| Compound | Symmetry | Case | experiment | Method | Remark | Calculated Eg (direct) [eV] |
|---|---|---|---|---|---|---|
| orthorhombic MgSiSb₂ | Pna2₁, orthorhombic | - | - | LDA | - | 1.050 |
| trigonal SiSe₂ | P-3m1, trigonal | - | - | GW (G0W0@PBE) | - | 1.822 |
| LaAgW2O8 | C2/m | -3% biaxial strain in the (001) plane, other dimensions held | - | HSE06@PBE | - | 4.873 |
| rhombohedral ordered CdS₀.₅Se₀.₅ | R3m, rhombohedral | - | - | HSE06@PBE | - | 1.542 |
| monoclinic ordered PbGe₀.₅Si₀.₅O₄ | C2/m, monoclinic | - | - | GW (G0W0@PBE) | doubtful: the step to a band edge, which was taken from another method's bands, may not hold here | 0.582 |
| orthorhombic SnBaO₃ | Cmmm, orthorhombic | on the lattice of PbSnO3 | unstrained SnBaO3 (Pm-3m): smallest direct gap 3.5 eV (single crystal, onset of direct absorption, approximate, ellipsometry) | HSE06 | - | 2.775 |
| orthorhombic tridymite (SiO₂) | C222₁, orthorhombic | -0.75% biaxial strain in the (001) plane | unstrained SiO2 (P42/mnm): optical gap 8.75 eV (single crystal, 290 K, optical absorption threshold) | PBEsol | - | 5.620 |
| hexagonal diamond Si | P63/mmc | -0.5% biaxial strain in the (10-10) plane | unstrained Si (diamond, Fd-3m): smallest direct gap 3.3 eV (300 K) | HSE06@PBE | - | 1.577 |
| monoclinic Al₄Ga₃YN₈ | Pm, monoclinic | - | - | PBEsol | - | 2.581 |
| monoclinic ordered Ge₁.₅Si₁.₅N₄ | C2, monoclinic | -2% biaxial strain in the (100) plane | - | HSE06@PBE | - | 4.642 |
| NaCl | - | - | band gap 8.5 eV | LAK | - | 6.241 |
| rhombohedral WS₂ | - | - | smallest direct gap 2.06 eV (3R, 77 K, A exciton transition energy, exciton binding not added) | rev-vdW-DF2 | - | 1.885 |
| rhombohedral ordered AlP₀.₂As₀.₄Sb₀.₄ | R3m, rhombohedral | on the lattice of Ga5PAs2Sb2 | - | revTPSS | - | 0.855 |
| trigonal ordered In₀.₂₅Ga₀.₇₅Se₀.₅S₀.₅ | P3m1, trigonal | +2% uniaxial strain along [11-20] | - | GW (G0W0@PBE) | - | 1.449 |
| cubic HfCaO₃ | Pm-3m, cubic | on the lattice of SrHfO3 | - | GW (G0W0@PBE) | - | 5.310 |
| SnSi3Ge4 | I-42m | - | - | HSE06@PBE | - | 1.038 |